DFT results

At the MS-PBEl level, rhombohedral Cs2SeN2 (No. 166) shows an atomic volume of 34.5 A^3/atom.
At the PET-MAD-S 1.6 (machine-learned potential) level, CaAg2Ge2 (I4/mmm) (-2% uniaxial strain along [110]) shows an atomic volume of 20.3 A^3/atom. Experimentally, unstrained CaAg2Ge2 (I4/mmm) has a volume of 20.49 Å³/atom (diffraction).
According to HSE06, L21 YPd2Sn has a wavenumber of the lowest-lying optical phonon at the Brillouin zone centre (negative if imaginary) of 55.77 cm⁻¹.
At the PBEsol level, cubic CoNi3Al8 (No. 221) shows an atomic volume of 14.8 A^3/atom.